Computed values

| Formula | Symmetry | Case | measured | Theory | Remark | Result |
|---|---|---|---|---|---|---|
| Fe1 Pd1 | Pm-3m, No. 221 | - | Fe0.5Pd0.5 (alloy, Fm-3m): saturation moment per atom = 1.586 μB | GGA-PBE | not the ground state | net magnetization 1.7 μB/atom |
| LiLaW2S8 | I-4 | - | - | HSE06@PBE | - | computed E<sub>g</sub> 1.8 eV |
| Mn1 Zn1 | Pm-3m, No. 221 | - | - | PET-OMat-S (machine-learned potential) | - | G<sub>Hill</sub> 30.20 GPa; E<sub>VRH</sub> 81.07 GPa; stiffness matrix element C11 86.95 GPa; stiffness matrix element C12 85.10 GPa; stiffness matrix element C44 96.23 GPa; Poisson's ratio (Voigt–Reuss–Hill average) 0.342 |
| K1 O6 Sc1 Sn2 | Pmm2, No. 25 | -0.75% biaxial strain in the (010) plane | - | GGA-PBE | - | a-axis length 3.424 angstrom; b-axis length 7.853 angstrom; c-axis length 5.173 angstrom; crystal density 4.984 g/cm^3; mean distance to the closest neighbouring atom 2.093 angstrom; minimum distance from Sn to its nearest neighbors 1.985 angstrom |
| O6 Sn1 Sr2 Ti1 | Amm2, No. 38 | - | - | DFT-LDA | - | crystal density 5.890 g/cm^3; mean distance to the closest neighbouring atom 2.079 angstrom; a-axis length 7.863 angstrom; b-axis length 5.597 angstrom; c-axis length 5.609 angstrom; average distance from the Sn site to its 6 nearest neighbors 2.000 angstrom |
| As2 Nb1 O10 Ta1 | Pm, No. 6 | - | - | HSE | - | computed E<sub>g</sub> 1.6 eV |
| Sr2NbTiO6 | P4/mmm | -2% uniaxial strain along [001] | - | GGA-PBE | - | cell volume per atom 13 Å³/atom |
| Au1 Br6 Cu5 | P3m1, No. 156 | - | - | GGA-PBEsol | - | crystal density 5.989 g/cm^3; mean distance to the closest neighbouring atom 2.422 angstrom; a-axis length 3.965 angstrom; c-axis length 20.24 angstrom; average distance from the Br site to its 4 nearest neighbors 2.471 angstrom |
| Ge3 N4 | I-43d, No. 220 | - | - | revPBE+D3(BJ) | - | cell volume per atom 11 Å³/atom |
| GaAlSb2 | P-4m2 | - | - | PBE+D3(BJ) | - | lowest q = 0 optical phonon frequency ν<sub>opt</sub> (minus sign if imaginary) 54.54 cm-1 |
| Ba1 O9 Sr2 Zr3 | P4/mmm, No. 123 | - | - | GGA-PBEsol | - | cell volume per atom 14 Å³/atom |
| Ag1 As1 Cl1 In1 | I2<sub>1</sub>2<sub>1</sub>2<sub>1</sub>, No. 24 | +1% biaxial strain in the (001) plane | - | GGA-PBE | - | strain-induced change in total energy 0.701 meV atom⁻¹; mean in-plane stress (negative in compression) 0.430 GPa |
| NbW3S4Se4 | Pm | +1.5% uniaxial strain along [010], other dimensions held | - | GGA-PBE | - | computed E<sub>g</sub> 0.0 eV |
| Al1 B1 N2 | P3m1, No. 156 | - | - | rev-vdW-DF2 | - | a-axis length 2.795 angstrom; c-axis length 14.52 angstrom; crystal density 3.337 g/cm^3; mean distance to the closest neighbouring atom 1.703 angstrom |
| Al1 In1 O3 | Imma, No. 74 | -2% biaxial strain in the (010) plane | - | HSE06@PBE | - | computed direct band gap 3.432 eV |
| Ga6 S1 Se2 Te3 | - | 2D sheet, +6% uniaxial strain along a shortest lattice vector, other dimensions held | - | GGA-PBE | doubtful | ionisation energy 5.7 eV |
| BaSrTi2O6 | P4/mmm | -1.5% uniaxial strain along [001] | - | PET-OMat-S (machine-learned potential) | - | strain-induced change in total energy 2.248 meV atom⁻¹; uniaxial stress (+ tensile, − compressive) -3.847 GPa |
| La1 O3 Sc1 | P3m1, No. 156 | - | La1 O3 Sc1 (Pnma): band gap = 6.0 eV (onset of optical conductivity) | r²SCAN | - | computed direct band gap 4.173 eV |
| B1 HfN | - | - | - | r²SCAN | - | density of states within about 0.2 eV of the Fermi energy 0.299 states/eV per atom; mean magnitude of the group velocity on the Fermi surface 11.11 10⁵ m/s |
| Cd1 O4 Sn2 Zn1 | P4/mmm, No. 123 | - | - | AM05 | - | lowest q = 0 optical phonon frequency ν<sub>opt</sub> (minus sign if imaginary) -256.8 cm-1 |
| Mo1 Ti1 | Cmmm, No. 65 | +2.4% shear strain between [100] and [010] | - | GGA-PBEsol | - | computed E<sub>g</sub> 0.0 eV |
| Al2 Ge2 O5 | P-3m1, No. 164 | on the lattice of Sc2Ge2O5 | - | HSE | - | computed E<sub>g</sub> 1.6 eV |
| Be2 Ta1 | Fd-3m, No. 227 | at 6 GPa | - | PW91 | - | density of states within about 0.2 eV of the Fermi energy 0.649 states/eV per atom |
| TaNbO5 | Pm | - | - | GGA-PBE | doubtful: it includes the strain energy of another functional's geometry | E<sub>f</sub> -2.7 eV atom⁻¹ |
| RbPbI2Br | P4/mmm | at 2 GPa | - | DFT-LDA | - | directionally averaged hole effective mass (harmonic mean) 0.101 m₀ |
| AlTaO4 | Cmmm | - | - | WC | - | computed direct band gap 1.771 eV |
| Bi2 Ca1 Mn1 | P4/nmm, No. 129 | - | - | HSE03 | - | net magnetization 0.0 μB/atom |
| Ge1 Pt4 Si3 | Pm, No. 6 | - | - | revPBE | - | computed E<sub>g</sub> 0.0 eV |
| Pb1 Te1 | Pm-3m, No. 221 | - | Pb1 Te1 (NaCl type (B1), Fm-3m): formation enthalpy = -70.2 kJ/mol, or -0.364 eV/atom (298 K) | GGA-PBEsol | - | E<sub>f</sub> -0.2 eV atom⁻¹ |
| Ge2 Sb1 Sc1 Te5 | P3m1, No. 156 | - | - | rVV10 | - | crystal density 5.747 g/cm^3; mean distance to the closest neighbouring atom 2.964 angstrom; a-axis length 4.285 angstrom; c-axis length 17.26 angstrom; average distance from the Sc site to its 6 nearest neighbors 2.982 angstrom |
| alpha-quartz BeF<sub>2</sub> | P3<sub>1</sub>21, No. 152 | -0.75% biaxial strain in the (0001) plane | - | MACE-MPA-0+D3(BJ) (machine-learned potential) | without LO-TO splitting | ω<sub>max</sub>(Γ) 831 cm-1 |
| Al2 Ga3 In1 N6 | Pm, No. 6 | +1% uniaxial strain along [010] | - | HSE06@PBE | - | computed E<sub>g</sub> 2.7 eV |